cubic Ho2O3: calculated and measured properties

### Transverse speed of sound
| source | value | notes |
|---|---|---|
| DFT (r2SCAN) | 2.85 km/s | calculated |
| lab | 2.793 km/s | Mn2O3 type, polycrystal, 298 K, resonance |

### Volume
| source | value | notes |
|---|---|---|
| r2SCAN+rVV10 | 14.45 Å³/atom | calculated |
| DFT (r2SCAN) | 14.58 Å³/atom | calculated |
| lab | 14.80 Å³/atom | diffraction |
| lab | 14.91 Å³/atom | diffraction |
| lab | 14.91 Å³/atom | diffraction |

### Shear modulus
| source | value | notes |
|---|---|---|
| r2SCAN+rVV10 | 70 GPa | calculated |
| DFT (r2SCAN) | 70 GPa | calculated |
| lab | 65.64 GPa | Mn2O3 type, polycrystal, 298 K, resonance |

### Debye temperature
| source | value | notes |
|---|---|---|
| DFT (r2SCAN) | 389 K | calculated |
| lab | 376.9 K | Mn2O3 type, polycrystal, 298 K, from elastic constants |

### Bulk modulus
| source | value | notes |
|---|---|---|
| DFT (r2SCAN) | 159 GPa | calculated |
| r2SCAN+rVV10 | 163 GPa | calculated |
| lab | 134.68 GPa | Mn2O3 type, polycrystal, 298 K, adiabatic, resonance |

### Poisson's ratio
| source | value | notes |
|---|---|---|
| DFT (r2SCAN) | 0.31 | calculated |
| lab | 0.29 | Mn2O3 type, polycrystal, 298 K, resonance |

### Density
| source | value | notes |
|---|---|---|
| r2SCAN+rVV10 | 8.68 g/cm³ | calculated |
| DFT (r2SCAN) | 8.61 g/cm³ | calculated |
| lab | 8.41 g/cm³ | cubic, theoretical density |
| lab | 8.35 g/cm³ | - |

### Formation energy
| source | value | notes |
|---|---|---|
| DFT (r2SCAN) | -3.945 eV/atom | calculated |
| r2SCAN+rVV10 | -4.001 eV/atom | calculated |
| lab | -449.5 kcal/mol, or -3.898 eV/atom | formation enthalpy, 298 K, combustion calorimetry |

### Longitudinal speed of sound
| source | value | notes |
|---|---|---|
| DFT (r2SCAN) | 5.42 km/s | calculated |
| lab | 5.139 km/s | Mn2O3 type, polycrystal, 298 K, resonance |

### Highest zone-center phonon (calculated without LO-TO splitting)
| source | value | notes |
|---|---|---|
| DFT (r2SCAN) | 603 cm⁻¹ | calculated |
| lab | 590 cm⁻¹ | powder, Raman |